Calculated properties

monoclinic Bi2Se3 [C2/m] by PET-OMat-S+D3(BJ) (machine-learned potential) → V/N 28 Å³ per atom; vs observed: Bi2Se3 (R-3m): volume = 28.38 Å³/atom (diffraction)
SnPb2Cd2S5 [Cm] by r²SCAN → V/N 24 Å³ per atom
orthorhombic GeS2 [Fdd2] by PET-MAD-S 1.6 (machine-learned potential) (remark: doubtful: it relaxed to a cell whose proportions differ from the given one's by over 8%) → V/N 27 Å³ per atom; vs observed: volume = 24.82 Å³/atom (diffraction)
Ca8Zn3CdSi4 [Pm-3m] by r²SCAN → V/N 24 Å³ per atom